Calculated properties

1. cubic Laves phase LaPt2: HSE calculated band gap 0.0 eV; vs measured: band gap 0 eV (a metal, no gap)
2. GaBiSe [P21/m]: HSE06+D3(BJ) calculated band gap 0.7 eV
3. monoclinic Li5InO4 [No. 12]: LC-ωPBE calculated band gap 8.5 eV
4. Rb2AuAgSe2 [C2/m]: PBE0 calculated band gap 3.1 eV
5. tetragonal SnMg3O4 [No. 115]: AM05 (remark: doubtful: the k-points may have missed a band edge, or a crossing of bands) calculated band gap 0.3 eV
6. tetragonal La2Zn2AsSbO2 [No. 99]: r²SCAN0 calculated band gap 1.7 eV
7. rhombohedral Ti3Mo2 [No. 166], +2% biaxial strain in the (0001) plane, other dimensions held: HISS calculated band gap 0.0 eV
8. tetragonal Ag2AlBTe4 [No. 82]: r²SCAN calculated band gap 1.6 eV
9. Sr3In2O6 [I4/mmm]: HSE calculated band gap 2.2 eV
10. BaMg2P2O8 [R-3]: evGW@r²SCAN calculated band gap 9.2 eV
11. rhombohedral Ba6MoWO12 [No. 148]: GGA-PBEsol calculated band gap 2.6 eV
12. trigonal CdHg2Te3 [No. 156]: WC calculated band gap 0.0 eV
13. monoclinic TaGaB [No. 11]: HSE calculated band gap 0.0 eV
14. orthorhombic Sc2InN3 [No. 47]: SCAN0 calculated band gap 2.8 eV
15. rhombohedral HgZn3S3Te [No. 160], +0.8% uniaxial strain along [1-100]: GGA-PBEsol calculated band gap 0.0 eV
16. trigonal Al3PBiSb [No. 156]: HSE calculated band gap 0.4 eV
17. orthorhombic ScGaAl2N4 [No. 65], +1.2% uniaxial strain along [100]: HSE calculated band gap 3.4 eV
18. Ge5Si3 [R3m], -1.2% uniaxial strain along [11-20]: HSEsol calculated band gap 0.9 eV
19. rhombohedral AgRhSe2 [No. 160]: HSEsol calculated band gap 1.0 eV
20. alpha-NaFeO2-type SrHfN2 [R-3m]: GW (G0W0 from r²SCAN) calculated band gap 0.9 eV
21. HfRuIrTl [F-43m]: HSE calculated band gap 0.0 eV
22. orthorhombic CaMg3AsSe2Cl [No. 71]: WC calculated band gap 1.0 eV
23. rhombohedral CuAlTe2 [No. 160], +1.5% uniaxial strain along [1-100]: r²SCAN calculated band gap 0.0 eV; vs measured: unstrained CuAlTe2 (I-42d): band gap 2.06 eV
24. hexagonal Pd5Zn [No. 189]: WC calculated band gap 0.0 eV